[DFT (PBEsol)] Ti2VAu (P4/mmm): average DOS within approximately ±0.2 eV of the Fermi level = 1.071 states/eV per atom, mean magnitude of the group velocity on the Fermi surface = 3.035 10⁵ m/s, G_VRH = 51.49 GPa, isotropic Young's modulus in the Voigt–Reuss–Hill (VRH) scheme = 139.3 GPa, relative energy E_rel (reference: P42/mmc structure) = 38.94 meV/atom, Poisson's ratio (Hill) = 0.353
[DFT (r2SCAN)] C26H18Se2 (P-1), pressure: 1 GPa (remark: doubtful): conduction-band effective mass = 7.61 mₑ
[r2SCAN+D3(BJ)] HfSe6Sn2 (R-3), +2% (0001) biaxial strain: strain energy Es = 7.825 meV/atom, mean in-plane stress (negative in compression) = 2.315 GPa
[hybrid DFT (HSE06)] Mg4SSe4Zn (P1), -3% [001] uniaxial strain: calculated band gap Eg = 3.42 eV
[hybrid DFT (HSE06)] AgLuMo2O8 (P-3m1): E_form = -2.13 eV atom⁻¹
[DFT (r2SCAN)] Co3IrTaW (R3m) (remark: without LO-TO splitting): highest phonon wavenumber at q = 0 (without LO–TO splitting) = 378 cm^-1
[DFT (r2SCAN)] PdAuAl2 (P-3m1) (remark: doubtful: two programs disagree under PBEsol): elastic stiffness constant C33 = 199.3 GPa
[DFT (r2SCAN)] CuGaSr2 (R3m): volume per atom = 33.6 Å^3/atom
[DFT (PBEsol)] Ag2AlAuSc4 (R-3m) (remark: without LO-TO splitting): highest phonon wavenumber at q = 0 (without LO–TO splitting) = 280 cm^-1
[SevenNet-0 (machine-learned potential)] AlFe2Re (F-43m): G_VRH = 24.85 GPa, isotropic Young's modulus in the Voigt–Reuss–Hill (VRH) scheme = 71.59 GPa, elastic stiffness constant C11 = 202.9 GPa, elastic stiffness constant C12 = 198.2 GPa, elastic stiffness constant C44 = 71.78 GPa, Poisson's ratio (Hill) = 0.440
[DFT (PBEsol)] alpha-zinc phosphide (remark: doubtful: the gap is so narrow that the bands may be inverted): hole effective mass mh* harmonically averaged over directions = 0.201 mₑ
[PET-OMAD-S (machine-learned potential)] perovskite lanthanum indate, -1.2% (001) biaxial strain: volume per atom = 14.0 Å^3/atom [lab value: unstrained LaInO3 (Pnma): volume = 13.97 Å³/atom (295 K, diffraction)]
[rSCAN] CoIrSi4 (R-3m) (remark: doubtful: it includes the strain energy of another functional's geometry): E_form = -0.44 eV atom⁻¹
[SevenNet-l3i5 (machine-learned potential)] Ir3O8Ru (Immm): volume per atom = 10.9 Å^3/atom
[DFT (r2SCAN)] Ag3AlLa2 (Fmmm), [001], [010] shear strain component = +4.5%: average DOS within approximately ±0.4 eV of the Fermi level = 0.752 states/eV per atom, strain energy Es = 3.955 meV/atom, σ_shear = 1.154 GPa
[SOGGA] BaSrHg2Sb2 (P-3m1), at 2 GPa: volume per atom = 28.4 Å^3/atom
[SevenNet-0 (machine-learned potential)] FeCo2PtN (P4/mmm), -2% biaxial strain in the (001) plane: strain energy Es = 10.55 meV/atom, mean in-plane stress (negative in compression) = -8.358 GPa
[MACE-MPA-0 (machine-learned potential)] Co7Ti (P-6m2): G_VRH = 67.12 GPa, isotropic Young's modulus in the Voigt–Reuss–Hill (VRH) scheme = 179.0 GPa, elastic stiffness constant C11 = 277.9 GPa, elastic stiffness constant C12 = 150.8 GPa, elastic stiffness constant C13 = 104.0 GPa, elastic stiffness constant C33 = 340.7 GPa
[GAM] CaO8SrW2 (I-4): hole effective mass mh* harmonically averaged over directions = 2.666 mₑ
[DFT (PBEsol)] Ge2Mn3Sn (P6/mmm): bulk elastic modulus = 143 GPa
[LAK] FrNbRb2Te4 (I-42m): conduction-band effective mass = 0.79 mₑ
[MACE-MPA-0+D3(BJ) (machine-learned potential)] CdO3Zn2 (Cmc21): E_form = -1.44 eV atom⁻¹
[DFT (PBEsol)] AlCHf2 MAX phase: average DOS within approximately ±0.2 eV of the Fermi level = 0.282 states/eV per atom, G_VRH = 111.0 GPa, isotropic Young's modulus in the Voigt–Reuss–Hill (VRH) scheme = 264.9 GPa, elastic stiffness constant C11 = 303.9 GPa, elastic stiffness constant C12 = 68.96 GPa, elastic stiffness constant C13 = 70.59 GPa
[MS-B86bl] Ni5Zn (R32) (remark: doubtful: it includes the strain energy of another functional's geometry): E_form = -0.03 eV atom⁻¹